crystal & space group & case & functional & remark & result & experimental value \\
\hline
Y4ScSb5 & - & film, in (100) orientation,, about 14 Å thick ({310} on the underlying cubic axes), with Dy for the outermost Y & GGA-PBEsol & - & electronic density of states near the Fermi level (within about 0.2 eV) 0.648 states/eV per atom; electron spin polarization in an energy window around EF -70.36 %; maximum local spin moment 4.628 μ_B & - \\
LiCl2 & P-1 & (100) facet, 10.5 Å film & GGA-PBEsol & - & electron affinity (EA) 4.3 eV & - \\
InGa3P3As & Amm2 & Ge substituting for Ga (next to 1 As and 3 P), 1 in 12 & HSE & - & calculated widest gap in the density of states around EF 1.179 eV; calculated electronic gap between occupied and empty levels 0.000 eV & - \\
In3Ga3As4Sb2 & Pm & neutral Va_In defect (site 3 of 3), 24-atom cell, from the pure elements & DFT-LDA & doubtful & defect formation enthalpy ΔHf 2.0 eV & - \\
Cd4Hg3Te7 & R3m & Mn substituting for Cd (site 3 of 4), 1 in 12 & r²SCAN & - & total magnetization of the cell 5 μ_B; maximum local spin moment 4.518 μ_B & - \\
HfZr2N2O3 & Cm & neutral Zr_Hf defect (next to 3 N and 3 O), 32-atom cell & DFT-LDA & - & calculated widest gap in the density of states around EF 2.719 eV; calculated electronic gap between occupied and empty levels 2.719 eV & - \\
ordered CdSe0.6Te0.4 & R3m & - & PET-MAD-S 1.6 (machine-learned potential) & - & ΔHf -0.7 eV per atom & - \\
Fr2Se & Fm-3m & (110) facet, 6.0 Å film & HSE & - & surface energy per unit area 0.1 J m-2 & - \\
ThFe2Si2 & I4/mmm & - & GGA-PBEsol & - & V/N 15 A^3/atom & - \\
Co3PtPd & R3m & (11-20) facet, 5.3 Å film & optPBE-vdW & - & work function Φ 4.9 eV & - \\
NiCuTe & - & film, in (001) orientation,, about 12 Å thick (on the ordered crystal's own axes), with Ag for the outermost Cu & r²SCAN & - & electronic density of states near the Fermi level (within about 0.2 eV) 0.656 states/eV per atom & - \\
MgGa6Al & P4/mmm & neutral Va_Al defect, 32-atom cell & PBEsol+D3(BJ) & - & electronic density of states near the Fermi level (within about 0.4 eV) 0.380 states/eV per atom & - \\
ZnN6 & C2 & - & r²SCAN & - & calculated widest gap in the density of states around EF 3.969 eV; calculated electronic gap between occupied and empty levels 3.969 eV & - \\
Y5InTe4 & I4/m & - & PET-OMAD-S (machine-learned potential) & - & ΔHf -1.2 eV per atom & - \\
Pt3Au & Pm-3m & Fe_Au defect, 1 in 8 & r²SCAN & - & unit cell dimension a 3.973 angstrom; average distance from the impurity site to the 12 nearest atoms 2.755 angstrom; atomic volume change ΔΩ/Ω0 -0.913 % & - \\
Ir2Si & Pnma & Cu substituting for Si, 1 in 8 & r²SCAN & - & ΔE_sub 2.2 eV & - \\
Sr3NiAl3Ge2 & P-62m & Sn_Al defect, 16.7% Sn & r²SCAN & - & electronic density of states near the Fermi level (within about 0.4 eV) 0.350 states/eV per atom & - \\
enargite-type Cu3SbS4 & - & Ru_Sb defect, 1 in 4 & HSE12s & - & electronic density of states near the Fermi level (within about 0.4 eV) 0.185 states/eV per atom & - \\
1T-titanium(IV) sulfide & - & - & rev-vdW-DF2 & - & V/N 19 A^3/atom & volume 18.96 Å³/atom (diffraction) \\
Pd6NiAl2 & - & film, in (001) orientation,, about 12 Å thick ({110} on the underlying tetragonal axes), with In for the outermost Al & GGA-PBEsol & - & work function Φ 4.7 eV & - \\
Ti5WZn2 & I4/mmm & Zr_Ti defect (next to 8 Ti, 2 W and 4 Zn), 1 in 20 & r²SCAN & - & unit cell dimension a 4.518 angstrom; c 12.66 angstrom; average distance from the impurity site to the 14 nearest atoms 2.998 angstrom; atomic volume change ΔΩ/Ω0 1.169 % & - \\
In2Ga2Se3Te & Pm & two-dimensional (2D) nanosheet, 3 layers & vdW-DF & - & energy of cleavage 0.2 J m-2 & - \\
ZrPd2Si2 & Cmc21 & (010) facet, 11.2 Å film & HSE12s & - & calculated band gap 0.0 eV & - \\
GaAl2PSb2 & P3m1 & - & r²SCAN & - & unit cell dimension a 4.190 angstrom; c 20.59 angstrom & - \\
Sr2TiAlO6 & Fm-3m & La_Sr defect, 1 in 8 & BLYP & doubtful: it includes the strain energy of another functional's geometry & ΔE_sub -2.9 eV & - \\
Ti5In3 & P63/mcm & neutral N_i defect, 32-atom cell & DFT-LDA & - & electronic density of states near the Fermi level (within about 0.4 eV) 1.159 states/eV per atom & - \\
In3Al3P5As & P1 & Si_In defect (site 2 of 3), 1 in 6 & PET-OMat-S (machine-learned potential) & - & ΔE_sub 0.7 eV & - \\
MgNi2Al & P4/mmm & (110) facet, 4.1 Å film & r²SCAN & - & surface energy per unit area 1.6 J m-2 & - \\
Ba2CaCu2ZnO6 & P4/mmm & - & WC & - & ΔHf -1.9 eV per atom & - \\
Ir2Al3 & P-3m1 & neutral Ir_i defect, 45-atom cell & HSE & - & electronic density of states near the Fermi level (within about 0.4 eV) 0.371 states/eV per atom & - \\
D022 niobium trialuminide & - & Sn_Al defect (site 1 of 2), 1 in 27 & HSE & - & ΔE_sub 1.5 eV & - \\
Cd2Zn3S2Te3 & R3m & - & HSE & - & unit cell dimension a 4.265 angstrom; c 52.49 angstrom; mass density 5.228 g cm⁻³; nearest-neighbor distance averaged over all atoms 2.561 angstrom; shortest interatomic distance 2.338 angstrom & - \\